DFT results

We ran DFT (PBE) on tetragonal HZO (HfZrO4) [No. 115] (+3% uniaxial strain along [110]) and found that its strain-induced change in total energy is 12.45 meV atom⁻¹ and its uniaxial stress (+ tensile, − compressive) is 11.77 GPa. We ran PET-OMat-S (machine-learned potential) on tetragonal LuOs2Si2 [No. 139] (-3% biaxial strain in the (100) plane) and found that its volume is 15.9 Å^3/atom. When anatase HfO2 [I41/amd] (+0.5% biaxial strain in the (001) plane) is calculated with DFT (r2SCAN) (remark: without LO-TO splitting), the top zone-centre optical mode is 654 1/cm. Experimentally, unstrained HfO2 (monoclinic, P21/c) has a highest zone-centre phonon of 774 cm⁻¹ (highest Raman-active mode, Raman spectroscopy). We ran rigid-ion Morse (force field) on high quartz (silicon dioxide) and found that its relative total energy (P212121 phase taken as zero) is -46.21 meV atom⁻¹. We ran DFT (PBEsol) on orthorhombic Cs2Pt3S2Se2 [No. 42] (+3% uniaxial strain along [100]) (remark: without LO-TO splitting) and found that its top zone-centre optical mode is 347 1/cm. When cuprite dicopper oxide (-1.5% biaxial strain in the (001) plane) is calculated with GW (G₀W₀@PBE), the calculated minimum vertical band gap is 0.998 eV. In experiments on unstrained Cu2O (cuprite, Pn-3m), the band gap is 2.17 eV (single crystal, 1.2 K, optical absorption). When TaMoW2 [F-43m] is calculated with DFT (LDA), the average DOS within approximately ±0.2 eV of the Fermi level is 0.428 states/eV per atom and the mean Fermi speed is 7.656 10⁵ m/s. We ran DFT (PBEsol) on rhombohedral LaSc2RuO6 [No. 146] and found that its bulk elastic modulus is 159 GPa. We ran HSE06@PBE on monoclinic InGaAl2N4 [No. 6] (+3% shear strain between [001] and [010]) and found that its calculated minimum vertical band gap is 2.717 eV. When monoclinic GeSi5N8 [No. 6] (-2.4% biaxial strain in the (001) plane) is calculated with HSE06@PBE, the calculated minimum vertical band gap is 5.708 eV. We ran MACE-MPA-0 (machine-learned potential) on CuCo7 [P4/mmm] (-1.5% biaxial strain in the (001) plane, other dimensions held) and found that its strain-induced change in total energy is 6.890 meV atom⁻¹ and its average in-plane stress (tensile positive) is -7.065 GPa. We ran PBEsol+D3(BJ) on MgCd2S3 [Imm2] (on the lattice of MgCd2Se3) and found that its mh* (harmonic average over directions) is 0.413 m_0. We ran revTPSS on tetragonal PtZnSeTe [No. 123] (+2.4% uniaxial strain along [110]) and found that its average DOS within approximately ±0.2 eV of the Fermi level is 0.319 states/eV per atom and its mean Fermi speed is 10.06 10⁵ m/s. We ran DFT (LDA) on trigonal HfNb2CN2 [No. 156] (+1.5% biaxial strain in the (0001) plane) and found that its out-of-plane strain ε⊥ for the (0001) orientation is -1.322 %. We ran HSE06@PBE on tetragonal Cs2ClBr [No. 123] (on the lattice of Tl2ClBr) and found that its calculated band gap is 5.83 eV. We ran DFT (r2SCAN) on CsK2Mn2O4 [Fddd] and found that its maximum spin magnetic moment on a single atom is 4.150 Bohr magnetons. When trigonal Ti2MoCN2 [No. 164] is calculated with DFT (r2SCAN), the E_f is -1.24 eV/atom. We ran DFT (r2SCAN) on half-Heusler HfPtSn and found that its volume is 21.3 Å^3/atom. As measured, it has a volume of 20.94 Å³/atom (diffraction). We ran GW (G₀W₀@LDA) on antifluorite disodium sulfide [No. 225] and found that its calculated band gap is 4.27 eV. We ran AM05 on PtGe2 [P6/mmm] (remark: doubtful: it includes the strain energy of another functional's geometry) and found that its E_f is 0.22 eV/atom. When tetragonal lanthanum tantalate (LaTaO4) [No. 119] (on the lattice of YTaO4) is calculated with DFT (PBE), the calculated band gap is 2.49 eV. When rhombohedral Mg2TiSiO6 [No. 146] (+3% uniaxial strain along [0001]) is calculated with DFT (PBE), the average lateral strain is -0.432 %. When trigonal Ga2SeS [No. 156] (P3m1 order with 33% unlike pairs) is calculated with optB88-vdW, the calculated band gap is 1.09 eV. We ran rVV10 on orthorhombic InB2N3 [No. 42] (on the lattice of GaB2N3) and found that its mh* (harmonic average over directions) is 1.077 m_0. We ran PET-OMat-S (machine-learned potential) on tetragonal hafnium titanate (HfTiO4) [No. 88] and found that its volume is 10.8 Å^3/atom. When InAlN2 [P3m1] (+2% biaxial strain in the (11-20) plane) is calculated with DFT (PBEsol), the out-of-plane strain ε⊥ for the (11-20) orientation is -1.408 %. We ran DFT (PBEsol) on hcp scandium [No. 194] (remark: without LO-TO splitting) and found that its top zone-centre optical mode is 235 1/cm. When Sc (P63/mmc) is measured, the highest zone-centre phonon is 230.5 cm⁻¹ (inelastic neutron scattering). When Ca2RhO4 [Cmce] is calculated with MACE-MPA-0 (machine-learned potential), the volume is 12.8 Å^3/atom. When calcite-type GaBO3 [R-3c] (+3% biaxial strain in the (10-10) plane) is calculated with HSE06@PBE, the calculated minimum vertical band gap is 5.510 eV. When rhombohedral Al4HfZrC5 [No. 160] (+1.6% biaxial strain in the (0001) plane) is calculated with DFT (PBE), the out-of-plane strain ε⊥ for the (0001) orientation is -0.673 %. When ThMn12-type Be12Ti is calculated with PW91, the average DOS within approximately ±0.4 eV of the Fermi level is 0.219 states/eV per atom. We ran DFT (PBE) on rhombohedral SrAl2SnO6 [No. 146] (remark: doubtful) and found that its mh* (harmonic average over directions) is 2.286 m_0.